tetragonal Tl2MnSnTe4 (I-42m), (100) surface plane, 12.6 Å thick layer by PBEsol (remark: not the ground state) → magnetic moment 0.62 μB/atom
tetragonal Ir2CoZn (I-4m2), (100) surface plane, 9.2 Å thick layer by r2SCAN → magnetic moment 0.40 μB/atom
orthorhombic Ti5NbZn6 (Immm) by HSE06 (remark: doubtful) → magnetic moment 0.34 μB/atom
HoNi2B2C (I4/mmm) by HSE06 → magnetic moment 0.74 μB/atom [experiment: saturation moment per atom 1.667 μB (single crystal, in a saturating field, 2 K, SQUID magnetisation)]
tetragonal MnCo3Ga4 (P4/mmm), (110) surface plane, 3.9 Å thick layer by HSE06 → magnetic moment 1.13 μB/atom
monoclinic Co2Ge3O8 (C2/m), (100) surface plane, 9.5 Å thick layer by PBEsol → magnetic moment 0.46 μB/atom
rhombohedral SrRhF6 (R-3m), (11-20) surface plane, 10.8 Å thick layer by r2SCAN → magnetic moment 0.12 μB/atom
orthorhombic CsFe2SbP (Cmcm) by WC → magnetic moment 0.27 μB/atom
tetragonal LaMnFeSi2 (I-4m2), (100) surface plane, 5.9 Å thick layer by PBEsol → magnetic moment 0.73 μB/atom
Mn2FeB2 (P4/mbm), (101) surface, 9.0 Å film by BEEF-vdW → magnetic moment 1.06 μB/atom
monoclinic CoNi4Cu5 (C2/m), (100) surface plane, 12.4 Å thick layer by PBEsol → magnetic moment 0.34 μB/atom
tetragonal AgLiMnAsTe4 (I-4) by AM05 → magnetic moment 0.50 μB/atom
orthorhombic Ni5Ge (Cmmm), (100) surface plane, 10.6 Å thick layer by r2SCAN → magnetic moment 0.35 μB/atom
rhombohedral ScGa2CrO6 (R3) by HSE06 → magnetic moment 0.30 μB/atom
monoclinic MnSn2O2Cl2 (C2/m) by vdW-DF-cx (remark: not the ground state) → magnetic moment 0.71 μB/atom
tetragonal CoNi3 (P4/mmm), (110) surface plane, 3.5 Å thick layer by optPBE-vdW → magnetic moment 0.97 μB/atom
monoclinic Ta2Co3Cu3 (Cm), (010) surface plane, 3.6 Å thick layer by HSE06 → magnetic moment 0.30 μB/atom
trirutile-type NiTa2O6, (001) surface plane, 4.5 Å thick layer by HSE06 → magnetic moment 0.22 μB/atom
CrIr (Cmmm), (100) surface, 8.6 Å film by r2SCAN (remark: doubtful) → magnetic moment 0.61 μB/atom
FeCo5Pd (R3m), (11-20) surface, 5.1 Å film by PBEsol → magnetic moment 1.68 μB/atom
FeCo2 (C2/m), (110) surface, 6.8 Å film by PBEsol → magnetic moment 1.97 μB/atom
monoclinic Fe3CoNi6 (P2_1/m), (010) surface plane, 6.0 Å thick layer by WC → magnetic moment 1.44 μB/atom
cubic CrCo3 (Pm-3m) by PBEsol (remark: doubtful) → magnetic moment 0.12 μB/atom
cubic MnAu2Ga (Fm-3m), (110) surface plane, 8.9 Å thick layer by LDA → magnetic moment 1.04 μB/atom